Calculated properties

We ran SevenNet-0 (machine-learned potential) on TaNbC2 in Imma and found that its volume is 11.3 Å³ per atom.
We ran DFT-PBEsol on In1 N7 Sc6 in R-3m (+3% biaxial strain in the (0001) plane) and found that its volume is 11.9 Å³ per atom.
When Al1 As2 B1 in C2/m is calculated with rev-vdW-DF2, the density is 4.227 g/cm³, the mean distance to the nearest neighbour is 2.104 Å, the lattice constant a is 12.58 Å, the lattice constant b is 3.633 Å, the lattice constant c is 6.537 Å and the β of the conventional cell is 99.20 °.
When Al2 N4 Sc1 Y1 in Cm is calculated with DFT-PBE, the hole mass (harmonic mean over directions) is 0.521 m_e.
When Fe1 Se1 Te1 in Pmn21 (+1.5% uniaxial strain along [010]) is calculated with DFT-PBE, the lowest optical phonon at the zone centre (negative if imaginary) is 120.7 cm⁻¹.
When Mg1 O2 Pb1 in P4/nmm is calculated with DFT-PBE, the electron effective mass is 0.38 electron masses.
When AuGaSeTe in R3m is calculated with PBE+D3(BJ), the density is 7.851 g/cm³, the mean distance to the nearest neighbour is 2.536 Å and the lattice constant a is 3.762 Å.
We ran PBE+D3(BJ) on Ca1 Hg1 Mg2 O4 in R3m and found that its calculated smallest direct gap is 1.428 eV.
When In1 Nd1 Sr2 in Fm-3m is calculated with PET-OMat-S (machine-learned potential), the lowest optical phonon at the zone centre (negative if imaginary) is 44.09 cm⁻¹.
When As1 Au1 Sr1 in P63/mmc (-3% biaxial strain in the (10-10) plane) is calculated with vdW-DF-C09, the calculated band gap is 0.00 eV.
We ran SCAN on La1 Ni2 P2 in I4/mmm (-2% uniaxial strain along [110]) (remark: doubtful: it relaxed to a cell whose proportions differ from the given one's by over 8%) and found that its density of states within about 0.2 eV of the Fermi level is 0.618 states/eV per atom, its energy relative to the unstrained cell is 2.286 meV/atom and its uniaxial stress, positive in tension is -2.665 GPa.
When MnRu3 in R-3m is calculated with DFT-PBEsol (remark: not the ground state), the formation energy is 0.46 eV per atom.
We ran MEAM (force field) on C3 Si5 in Pm (+2% uniaxial strain along [100]) and found that its volume is 12.8 Å³ per atom.
We ran DFT-PBEsol on Fe3 Ge1 Zr2 in P63/mmc (spins ferromagnetic) (remark: doubtful: it includes the strain energy of another functional's geometry) and found that its formation energy is -0.52 eV per atom.
When alpha-Bi2SeO5 in Aem2 (+1.5% uniaxial strain along [001]) is calculated with optB88-vdW, the hole mass (harmonic mean over directions) is 1.683 m_e.
We ran DFT-PBE on Ge1 Ru2 Si1 in P21 (-2.25% uniaxial strain along [010], other dimensions held) and found that its energy relative to the unstrained cell is 6.539 meV/atom and its uniaxial stress, positive in tension is -6.764 GPa.
We ran DFT-PBEsol on Re1 S8 Sn2 W1 in Pmm2 (remark: doubtful: the cells may differ in a second way, such as a distortion that only some of them made, so their differences needn't come from the stated change) and found that its density of states within about 0.4 eV of the Fermi level is 0.347 states/eV per atom.
We ran DFT-HSE06 on Nb1 O5 Ta1 in Pm (+1.6% biaxial strain in the (001) plane) and found that its calculated smallest direct gap is 3.391 eV.
We ran PET-OMat-S (machine-learned potential) on Ge2 N8 Si3 Sn1 in Pm and found that its formation energy is -0.49 eV per atom.
When C1 Cd1 Te2 in R3m is calculated with rev-vdW-DF2, the formation energy is 0.77 eV per atom.
When Fe1 Mn1 Ni2 P2 in Pmn21 is calculated with PET-OMat-S (machine-learned potential), the shear modulus (Hill average) is 64.42 GPa and the Young's modulus (Hill average) is 172.7 GPa.
We ran CHGNet 0.3.0 (machine-learned potential) on As1 Ga1 In1 Sb1 in P3m1 (+1.5% shear strain between [0001] and [1-100]) and found that its lowest optical phonon at the zone centre (negative if imaginary) is 26.76 cm⁻¹.
When In1 Li1 in R-3m is calculated with MACE-MPA-0 (machine-learned potential), the formation energy is -0.19 eV per atom.
We ran B3LYP on Al1 As3 Ga1 In1 in P3m1 (-4.5% biaxial strain in the (0001) plane) and found that its calculated band gap is 0.95 eV.
We ran MEAM (force field) on Co1 Ni3 in Cmmm (-2% biaxial strain in the (001) plane) and found that its energy relative to the unstrained cell is 10.54 meV/atom and its mean in-plane stress, positive in tension is -7.826 GPa.
Measurements on InSe (P63/mmc) find a band gap of 1.34 eV (as the energy of the lowest free exciton, at 17 K, by optical absorption, on a single crystal). We ran HSE06@PBE on beta-InSe in P63/mmc (-1.5% biaxial strain in the (0001) plane) and found that its calculated band gap is 1.27 eV.
When K1 Se3 Ta1 in Pm-3m is calculated with DFT-PBEsol, the volume is 25.8 Å³ per atom.
When Al2Hf2O7 in C2/m is calculated with MACE-MPA-0 (machine-learned potential), the volume is 12.7 Å³ per atom.
We ran DFT-r2SCAN on V5CN4 in R-3m (at 9 GPa) and found that its density of states within about 0.2 eV of the Fermi level is 0.700 states/eV per atom.
We ran DFT-HSE06 on a 2D sheet of Ge1 Sb2 Te4 and found that its electron affinity is 3.98 eV.
When Cd1 Mg1 Te2 in R3m (-3% biaxial strain in the (0001) plane) is calculated with DFT-PBE, the electron effective mass is 0.12 electron masses.
We ran DFT-PBEsol on Ge1 Hf1 Si3 Ti1 in Cm and found that its density of states within about 0.4 eV of the Fermi level is 0.300 states/eV per atom.